DFT results

Task: estimate the PBEsol, at 300 K with vibrations result for BaPb(BO₃)₂ (R3̄).
Answer: volume at 300 K with vibrations by PBEsol 13.75 Å³ per atom

When TiP2S6 (Fdd2) is measured, the volume is 24.13 Å³/atom (diffraction).
Q: What does PBEsol, at 300 K with vibrations give for TiP₂S₆ (Fdd2)?
A: The volume at 300 K with vibrations by PBEsol is 26.29 Å³ per atom.

Task: estimate the PBEsol, at 300 K with vibrations result for La₃Th (Pm3̄m).
Answer: volume at 300 K with vibrations by PBEsol 32.49 Å³ per atom

Q: What does PBEsol, at 300 K with vibrations give for Sm₂CdGe₂ (P4/mbm)?
A: The volume at 300 K with vibrations by PBEsol is 22.92 Å³ per atom.

In experiments on Ti2CS (P63/mmc), the volume is 12.49 Å³/atom (diffraction).
Task: estimate the PBEsol, at 300 K with vibrations result for H-phase Ti₂CS.
Answer: volume at 300 K with vibrations by PBEsol 12.21 Å³ per atom

Q: What does PBEsol, at 300 K with vibrations give for Th2CN (R-3m)?
A: The volume at 300 K with vibrations by PBEsol is 18.01 Å³ per atom.

Task: estimate the PBEsol, at 300 K with vibrations result for LaRuPO (P4/nmm).
Answer: volume at 300 K with vibrations by PBEsol 17.02 Å³ per atom

As measured, LaTe (Fm-3m) has a volume of 33.11 Å³/atom (diffraction).
Q: What does PBEsol, at 300 K with vibrations give for rock-salt lanthanum monotelluride?
A: The volume at 300 K with vibrations by PBEsol is 32.94 Å³ per atom.

Task: estimate the PBEsol, at 300 K with vibrations result for La3Po4 (I-43d).
Answer: volume at 300 K with vibrations by PBEsol 33.84 Å³ per atom

Task: estimate the PBEsol, at 300 K with vibrations result for PrPd₂Hg₄Tl₃ (Amm2).
Answer: volume at 300 K with vibrations by PBEsol 22.78 Å³ per atom

Task: estimate the PBEsol, at 300 K with vibrations result for HfW₃N (P4/nmm).
Answer: volume at 300 K with vibrations by PBEsol 14.14 Å³ per atom

Q: What does PBEsol, at 300 K with vibrations give for EuHfZr2N4 (R3m)?
A: The volume at 300 K with vibrations by PBEsol is 12.61 Å³ per atom.

Task: estimate the PBEsol, at 300 K with vibrations result for V₃P (Pm3̄n).
Answer: volume at 300 K with vibrations by PBEsol 12.03 Å³ per atom

In the lab, TmTl (Pm-3m) shows a volume of 25.55 Å³/atom (diffraction).
Task: estimate the PBEsol, at 300 K with vibrations result for CsCl-type TmTl.
Answer: volume at 300 K with vibrations by PBEsol 25.57 Å³ per atom

Task: estimate the PBEsol, at 300 K with vibrations result for La₃Th₅ (Im3̄m).
Answer: volume at 300 K with vibrations by PBEsol 31.32 Å³ per atom

Task: estimate the PBEsol, at 300 K with vibrations result for TbRu₂CP (Cmcm).
Answer: volume at 300 K with vibrations by PBEsol 14.43 Å³ per atom